Simulation summary

Compound & Space group & System & Method & Result & expt. \\
\hline
Pd₃Be & P4/mmm, no. 123 & - & GGA-PBEsol & minimum eigenvalue of the electron-phonon resistivity tensor ρe-ph at 300 K 3.61 μΩ·cm; resistivity anisotropy ρ_max/ρ_min 2.88; electron-phonon resistivity at 77 K in the Ziman approximation 0.70 μΩ·cm; phonon-limited TCR at 300 K 0.37 % per K; electron mean free time in the Drude model at 300 K 28.2 fs; plasma frequency (PBEsol) 6.13 eV & - \\
dolomite-type BaTi(BO3)2 & R-3 & - & r²SCAN+rVV10 & static dielectric constant ε0 16.3 & static permittivity = 11.5 (ceramic, microwave frequency) \\
BaPbBiSb & Pmmm & - & r²SCAN+rVV10, for the best-conducting or the mean polarisation & lowest plasmon energy (best-conducting or mean polarization) 10.74 eV & - \\
Na₄HgP₂ & R3̄m, no. 166 & - & HSE06 & calculated minimum direct energy gap 1.76 eV; crystallographic density Dx 3.19 g/cm^3; energy above the convex hull of competing phases -38 meV per atom & - \\
CsCdF₃ & P6₃/mmc, no. 194 & - & r²SCAN & electronic dielectric constant 2.26; lowest zone-centre optical mode frequency 33 cm⁻¹; maximum phonon frequency ω_max at Γ (with NAC) 514 cm⁻¹ & - \\
ThPtGa & P6̄2m, no. 189 & - & r²SCAN & E_form -1.14 eV atom⁻¹ & - \\
K₂P₂S₆ & Immm, no. 71 & - & optB86b-vdW & crystallographic density Dx 2.19 g/cm^3 & - \\
BaPb₂Sb₂As₂ & R3̄m, no. 166 & - & r²SCAN & net magnetization 0.00 μB/atom & - \\
ZrBr₂ & C2/m, no. 12 & - & r²SCAN+rVV10 & static dielectric constant ε0 11.8 & - \\
Sb₂AsS₂ & C2/m, no. 12 & - & r²SCAN+rVV10 & E_form -0.22 eV atom⁻¹ & - \\
Na₂Zn(OH)₄ & P2₁/c, no. 14 & - & r²SCAN & crystallographic density Dx 2.85 g/cm^3; energy above the convex hull of competing phases -7 meV per atom; cohesive energy per atom 3.61 eV atom⁻¹ & - \\
Y₂H₅ & P4/mmm, no. 123 & - & GGA-PBEsol & logarithmic average phonon frequency ω_log 22.5 meV; twice the first moment of the Eliashberg function α²F(ω) 875 meV² & - \\
MgPt₂Ga & P4/mmm, no. 123 & - & r²SCAN, from the optical spectrum & intraband plasma frequency 7.39 eV & - \\
Y₄MgSi₃ & P3̄1m, no. 162 & - & r²SCAN & cell volume per atom 23.6 A^3/atom & - \\
CsPbF₃ & R3c, no. 161 & - & r²SCAN+rVV10 & mean refractive index change per unit pressure 13.41 10⁻³ per GPa; maximum M2 (longitudinal acoustic mode) 9.70 10⁻¹⁵ s³/kg; max. Brillouin FOM (n⁷p²/ρv) 151.9 10⁻⁹ m² s/kg & - \\
LuPO₄ & P6₂22, no. 180 & - & r²SCAN & cell volume per atom 13.6 A^3/atom & LuPO4 (I41/amd): volume = 11.40 Å³/atom (diffraction) \\
BaHgS₂ & Pmc2₁, no. 26 & - & r²SCAN & E_form -1.39 eV atom⁻¹ & - \\
Cd2P2Se6 & R-3 & - & r²SCAN+rVV10 & VB1–VB2 splitting at the VBM 0.59 eV; minimum energy separation to the next conduction band for states near the CBM 0.80 eV; minimum splitting between the top two valence bands near the VBM 0.25 eV; mean in-plane effective mass of holes mh* 0.62 m0 & - \\
LaIr₂B₂ & Fddd, no. 70 & - & r²SCAN+rVV10 & net magnetization 0.00 μB/atom & - \\
PbPtSe & P3₁21, no. 152 & - & r²SCAN & net magnetization 0.00 μB/atom & - \\
double perovskite Ba₂ScSbO₆ & - & - & r²SCAN & electronic dielectric constant 4.20; lowest zone-centre optical mode frequency 120 cm⁻¹; maximum phonon frequency ω_max at Γ (with NAC) 748 cm⁻¹; mean polar phonon frequency 196 cm⁻¹ & - \\
ZnSO4 & Pnma & - & r²SCAN, of the electrons alone, at long wavelengths & real part of the refractive index 1.692; birefringence Δn 0.014 & refractive index = 1.658 (298 K) \\
LuZn₂Ga₂ & I4/mmm, no. 139 & - & r²SCAN & crystallographic density Dx 8.53 g/cm^3; energy above the convex hull of competing phases -19 meV per atom; cohesive energy per atom 3.02 eV atom⁻¹; electronic density of states at the Fermi level N(EF) 0.17 per eV per atom & - \\
Ca4Pd7Ge6 & Im-3m & temperature: 1200 & PET-MAD, by classical dynamics at 300 K & linear thermal expansion coefficient at 300 K from molecular dynamics with a universal interatomic potential 27.3 10⁻⁶/K & - \\
LiLaTi2O6 & R3 & - & HSE06 & calculated minimum direct energy gap 4.34 eV & - \\
CsIn₄SbAs & I4̄m2, no. 119 & - & r²SCAN & cell volume per atom 36.0 A^3/atom & - \\
Ca2TiSiO6 & Fm-3m & - & HSE06 & calculated bandgap energy 4.10 eV & - \\
BaP₈ & P1̄, no. 2 & - & r²SCAN & calculated bandgap energy 0.24 eV & - \\
K₂BaAs₄S₁₀ & P1, no. 1 & - & r²SCAN+rVV10 & crystallographic density Dx 2.94 g/cm^3; energy above the convex hull of competing phases 112 meV per atom; cohesive energy per atom 3.40 eV atom⁻¹ & - \\
LaPtSi₃ & I4mm, no. 107 & - & r²SCAN & net transport spin polarization along the majority-spin direction 0.0 %; ħω_p (minimum over directions) 2.78 eV; intraband plasma frequency maximised over crystal directions 5.17 eV; resistivity–mean free path product 19.6 10⁻¹⁶ Ω m²; ρλ along the best axis 15.5 10⁻¹⁶ Ω m²; ρλ along the worst axis 41.2 10⁻¹⁶ Ω m² & - \\
FrLaO₂ & I4̄2d, no. 122 & - & r²SCAN & static dielectric constant ε0 11.3 & - \\
BaPd₂Cd₂ & I4/mmm, no. 139 & - & r²SCAN & intrinsic resistivity at 300 K 12.7 μΩ·cm & - \\